Computed values

hexagonal YSi2 (P6/mmm) was studied in DFT-r2SCAN (remark: without LO-TO splitting), where its highest optical phonon frequency at Γ equals 404 1/cm. In experiments on unstrained GeBi2Te4 (R-3m), the highest zone-centre phonon is 159.8 cm⁻¹ (single crystal, 4 K, Raman scattering). Within r2SCAN+rVV10, rhombohedral GeBi2Te4 (R-3m) ((0001) in-plane biaxial strain of -3%) (remark: without LO-TO splitting) is found to have a highest optical phonon frequency at Γ of 164 1/cm. Within DFT-PBE, TiSiC2 (P63mc) (+1.6% biaxial strain in the (11-20) plane) (remark: without LO-TO splitting) is found to have a highest optical phonon frequency at Γ of 752 1/cm. Within DFT-PBE, cubic Al2Mo (Fm-3m) (remark: without LO-TO splitting) is found to have a highest optical phonon frequency at Γ of 271 1/cm. Experiment gives Si0.5Ge0.5 (diamond-type random alloy, Fd-3m) a highest zone-centre phonon of 490 cm⁻¹ (film, 300 K, Raman scattering). Within DFT-PBEsol, wurtzite SiGe (remark: without LO-TO splitting) is found to have a highest optical phonon frequency at Γ of 407 1/cm. Within DFT-PBEsol, PtLiSi (F-43m) (remark: without LO-TO splitting) is found to have a highest optical phonon frequency at Γ of 433 1/cm. hcp Pd (P63/mmc) (-2% biaxial strain in the (10-10) plane) was studied in EAM (force field) (remark: without LO-TO splitting), where its highest optical phonon frequency at Γ equals 220 1/cm. Sr2ZrRuO6 (I4/m) was studied in MACE-MPA-0 (machine-learned potential) (remark: without LO-TO splitting), where its highest optical phonon frequency at Γ equals 720 1/cm. Within PET-MAD-S 1.6 (machine-learned potential), orthorhombic Hf3Ti2NbN6 (Amm2) (remark: without LO-TO splitting) is found to have a highest optical phonon frequency at Γ of 628 1/cm. L12 Pd3Au (Pm-3m) was studied in DFT (LDA) (remark: without LO-TO splitting), where its highest optical phonon frequency at Γ equals 228 1/cm. A two-dimensional crystal of MoSe2 (biaxially strained in plane by -1%) was studied in MACE-MPA-0+D3(BJ) (machine-learned potential) (remark: without LO-TO splitting), where its highest optical phonon frequency at Γ equals 341 1/cm. tetragonal TiWO5 (I4mm) was studied in DFT-PBE (remark: without LO-TO splitting), where its highest optical phonon frequency at Γ equals 999 1/cm.